Calculated properties

crystal & space group & method & cell volume per atom [A^3/atom] & experiment \\
\hline
SnPt$_{2}$S$_{3}$Se$_{3}$ & Cm & PBE+D3(BJ) & 20.6 & - \\
ordered WSe$_{1.75}$S$_{0.25}$ & R3m & r²SCAN+D3(BJ) & 20.3 & - \\
AlIn$_{5}$N$_{6}$ & P31m & PBEsol & 14.5 & - \\
V$_{2}$CB & P4/mmm & PBE & 9.4 & - \\
hexagonal-diamond Ge & P63/mmc & LDA & 21.8 & Ge (Fd-3m): volume = 22.64 Å³/atom (298 K, diffraction) \\
ordered Zn$_{0.25}$Cd$_{0.75}$O & P$\bar{4}$3m & vdW-DF2 & 16.7 & - \\
TeCrO6 & Pm, no. 6 & MACE-MPA-0+D3(BJ) (machine-learned potential) & 14.8 & - \\
ordered In$_{0.5}$Ga$_{0.5}$P$_{0.5}$As$_{0.5}$ & Pmm2 & r2SCAN & 24.2 & - \\
ordered Al$_{0.25}$Ga$_{0.75}$N & P1 & MACE-MPA-0 (machine-learned potential) & 11.4 & - \\
InGa5As2PSb3 & Cm & PBE & 27.2 & - \\
V$_{2}$CP MAX phase & - & PET-OMat-S (machine-learned potential) & 11.2 & - \\
Ti$_{4}$CrFe$_{2}$Ni & R3m & PET-OMat-S (machine-learned potential) & 13.2 & - \\
SnGe$_{2}$S$_{6}$ & C2 & r2SCAN & 24.8 & - \\
MoSTe & R3m & r²SCAN+rVV10 & 21.5 & - \\
VCoSi & F$\bar{4}$3m & PBE & 13.3 & VCoSi (Pnma): volume = 12.23 Å³/atom (293 K, diffraction) \\
MgZnSnO4 & Imma & PBE & 11.8 & - \\
ordered Al$_{0.75}$Ga$_{0.25}$Sb & P$\bar{4}$3m & PBE & 30.0 & - \\
AlGaS3 & R3c & PET-OMat-S (machine-learned potential) & 18.1 & - \\
ScAlN2 & P4/mmm & SevenNet-0 (machine-learned potential) & 10.1 & - \\
RbFe$_{2}$Bi$_{2}$ & I4/mmm & MACE-MPA-0 (machine-learned potential) & 25.6 & - \\
Hf2Ti4SiGeO16 & I222 & MACE-MPA-0 (machine-learned potential) & 11.8 & - \\
ordered Sr$_{0.5}$Ca$_{0.5}$TiO$_{3}$ & I$\bar{4}$2m & PBE & 11.9 & - \\
Zn2Al3 & C2/m & PBEsol & 15.5 & - \\
Sn4Sb2BrCl & P2/m & PBE & 31.5 & - \\
ordered Sn$_{0.25}$Si$_{0.25}$Ge$_{0.5}$ & P$\bar{4}$m2 & PET-OMat-S (machine-learned potential) & 25.7 & - \\
ordered Na$_{0.5}$Li$_{0.5}$NbO$_{3}$ & R3 & PET-OMat-S (machine-learned potential) & 12.0 & - \\
ordered ScAl$_{0.5}$Ga$_{0.5}$O$_{3}$ & R3 & PBEsol & 10.4 & - \\
CuAu-ordered GaAs$_{0.5}$P$_{0.5}$ & - & PBEsol & 21.8 & - \\
In3Ga3AsP4Sb & Pm & PET-OMat-S (machine-learned potential) & 25.5 & - \\
WP2 & C2/m & PET-OMAD-S (machine-learned potential) & 14.5 & volume = 14.60 Å³/atom (diffraction) \\
GaAlNP & P3m1 & PBEsol & 15.4 & - \\
AlTaO$_{4}$ & C2/m & PBE & 12.1 & volume = 11.73 Å³/atom (diffraction) \\